Compound	Space group	Theory	Remark	Result	lab value
ordered BaSe₀.₄S₀.₄Te₀.₂	Cm	DFT-HSE06	-	mass per unit volume 4.723 g/cm³; avg. NN distance rNN 3.220 Å; length of lattice vector a 14.79 Å; unit-cell edge length b 6.655 Å; c 10.46 Å; ∠(a, c) of the conventional cell 135.0 deg	-
Hg8S6TeSe	Pm	DFT-r2SCAN	-	mass per unit volume 7.514 g/cm³; avg. NN distance rNN 2.592 Å; length of lattice vector a 6.998 Å; unit-cell edge length b 8.538 Å; c 7.411 Å; ∠(a, c) of the conventional cell 90.08 deg	-
BaSrYTaO₆	I4̄	DFT-HSE06	-	mass per unit volume 6.750 g/cm³; avg. NN distance rNN 2.157 Å; length of lattice vector a 5.867 Å; c 8.445 Å; average distance between Ba and its 12 nearest neighbours 2.967 Å; average distance between Sr and its 12 nearest neighbours 2.959 Å	-
ordered Ba₀.₅Ca₁.₅SnSb₂	C2	DFT-PBEsol	-	mass per unit volume 5.412 g/cm³; avg. NN distance rNN 3.153 Å; length of lattice vector a 8.593 Å; unit-cell edge length b 9.259 Å; c 8.565 Å; ∠(a, c) of the conventional cell 117.8 deg	-
Y₃ScSi₆Ge₆	Cm	DFT-r2SCAN	-	mass per unit volume 4.927 g/cm³; avg. NN distance rNN 2.527 Å; length of lattice vector a 20.74 Å; unit-cell edge length b 3.895 Å; c 7.644 Å; ∠(a, c) of the conventional cell 90.00 deg	-
ordered AgCl₀.₅I₀.₅	I4̄2d	DFT-PBEsol	-	mass per unit volume 5.367 g/cm³; avg. NN distance rNN 2.624 Å; length of lattice vector a 6.110 Å; c 12.53 Å; average distance between I and its 4 nearest neighbours 2.769 Å	-
NiPtPd₄Tl₂	Cmmm	DFT-r2SCAN	-	mass per unit volume 13.87 g/cm³; avg. NN distance rNN 2.772 Å; average distance between Pt and its 12 nearest neighbours 2.867 Å; average distance between Ni and its 12 nearest neighbours 2.827 Å	-
PtTeSe3S	P1	r2SCAN+rVV10	-	mass per unit volume 6.824 g/cm³; avg. NN distance rNN 2.517 Å; length of lattice vector a 6.269 Å; unit-cell edge length b 7.518 Å; c 7.525 Å; average distance between Se and its 3 nearest neighbours 2.663 Å	-
BiSbWO₆	Cm	DFT-PBEsol	-	mass per unit volume 8.335 g/cm³; avg. NN distance rNN 2.003 Å; length of lattice vector a 16.13 Å; unit-cell edge length b 3.774 Å; c 8.174 Å; ∠(a, c) of the conventional cell 102.0 deg	-
TaTi₆Nb₅Al₁₂	I4mm	DFT-r2SCAN	-	mass per unit volume 5.306 g/cm³; avg. NN distance rNN 2.820 Å; length of lattice vector a 3.988 Å; c 49.46 Å; average distance between Nb and its 12 nearest neighbours 2.868 Å; average distance between Ta and its 12 nearest neighbours 2.865 Å	-
ScTi₃Ni₈	R3m	DFT-r2SCAN	-	mass per unit volume 7.260 g/cm³; avg. NN distance rNN 2.469 Å; length of lattice vector a 4.736 Å; c 23.25 Å; average distance between Ni and its 6 nearest neighbours 2.370 Å	-
MoPd5CuAg	Fmm2	DFT-r2SCAN	-	mass per unit volume 11.21 g/cm³; avg. NN distance rNN 2.726 Å; average distance between Ag and its 12 nearest neighbours 2.775 Å; average distance between Cu and its 12 nearest neighbours 2.775 Å	-
Y₄CuAg₃Se₈	P3m1	DFT-HSE06	-	mass per unit volume 5.552 g/cm³; avg. NN distance rNN 2.625 Å; length of lattice vector a 8.353 Å; c 6.805 Å; average distance between Cu and its 4 nearest neighbours 2.520 Å; average distance between Ag and its 4 nearest neighbours 2.679 Å	-
Rb₂GeClI₂Br	Immm	DFT-r2SCAN	-	mass per unit volume 3.827 g/cm³; avg. NN distance rNN 3.031 Å; length of lattice vector a 5.272 Å; unit-cell edge length b 5.496 Å; c 18.35 Å; ⟨dNN⟩ for Br 2.748 Å	-
TaTiCo₄Al₁₀	C2/m	DFT-r2SCAN	-	mass per unit volume 5.507 g/cm³; avg. NN distance rNN 2.649 Å; length of lattice vector a 9.040 Å; unit-cell edge length b 11.15 Å; c 5.394 Å; ∠(a, c) of the conventional cell 125.4 deg	-
Pd₂Pt₆Si	Immm	DFT-r2SCAN	-	mass per unit volume 17.50 g/cm³; avg. NN distance rNN 2.700 Å; length of lattice vector a 3.901 Å; unit-cell edge length b 8.239 Å; c 8.334 Å; average distance between Pd and its 12 nearest neighbours 2.777 Å	-
Zr₄SO₃H₄Br₄	R3m	r2SCAN+D3(BJ)	-	mass per unit volume 4.879 g/cm³; avg. NN distance rNN 2.212 Å; length of lattice vector a 6.838 Å; c 19.38 Å; average distance between S and its 6 nearest neighbours 2.615 Å; average distance between O and its 6 nearest neighbours 2.239 Å	-
Bi3TeS3	Cm	r2SCAN+D3(BJ)	-	mass per unit volume 7.251 g/cm³; avg. NN distance rNN 2.857 Å; average distance between Te and its 3 nearest neighbours 3.003 Å; average distance between S and its 3 nearest neighbours 2.835 Å	-
SnSc₂Te₄	F222	DFT-r2SCAN	-	mass per unit volume 5.458 g/cm³; avg. NN distance rNN 2.911 Å; average distance between Sn and its 6 nearest neighbours 3.058 Å	-
Co₂₁Ni₂Pt	Immm	DFT-r2SCAN	-	mass per unit volume 9.734 g/cm³; avg. NN distance rNN 2.463 Å; length of lattice vector a 4.998 Å; unit-cell edge length b 7.053 Å; c 15.00 Å; average distance between Pt and its 12 nearest neighbours 2.542 Å	-
RuInPb	Imma	DFT-r2SCAN	-	mass per unit volume 10.40 g/cm³; avg. NN distance rNN 2.801 Å; length of lattice vector a 6.277 Å; unit-cell edge length b 6.585 Å; c 6.539 Å; average distance between In and its 10 nearest neighbours 3.061 Å	-
FeNi5Pt8In2	Fmmm	DFT-r2SCAN	-	mass per unit volume 15.55 g/cm³; avg. NN distance rNN 2.636 Å; length of lattice vector a 7.427 Å; unit-cell edge length b 7.871 Å; c 15.63 Å; average distance between Fe and its 12 nearest neighbours 2.675 Å	-
Zr3Pd3PtAs4	Cm	DFT-HSE06	-	mass per unit volume 8.134 g/cm³; avg. NN distance rNN 2.605 Å; length of lattice vector a 8.622 Å; unit-cell edge length b 8.612 Å; c 7.347 Å; ∠(a, c) of the conventional cell 125.5 deg	-
Sr2CrNbO6	Fm-3m	DFT-HSE06	not the ground state	mass per unit volume 5.664 g/cm³; avg. NN distance rNN 2.129 Å; length of lattice vector a 7.873 Å; average distance between Sr and its 12 nearest neighbours 2.784 Å	a = 7.873 Å (powder, Rietveld refinement)